{"compound": "GeC (germanium carbide)", "space_group": "No. 216", "system": "on the lattice of SiC", "method": "DFT-PBEsol", "mean electron effective mass [electron masses]": 0.31}
{"compound": "GaBNAs", "space_group": "No. 187", "method": "r²SCAN+D3(BJ)", "mean electron effective mass [electron masses]": 0.11}
{"compound": "NiPd₂PtSi₄", "space_group": "No. 6", "method": "PET-OMat-S (machine-learned potential)", "formation energy [eV per atom]": -0.54}
{"compound": "normal spinel magnesium orthostannate", "space_group": "No. 227", "method": "PBEsol+D3(BJ)", "static dielectric constant": 9.6, "expt.": "Mg2SnO4 (alloy, Fd-3m): static permittivity = 7.6 (microwave cavity)"}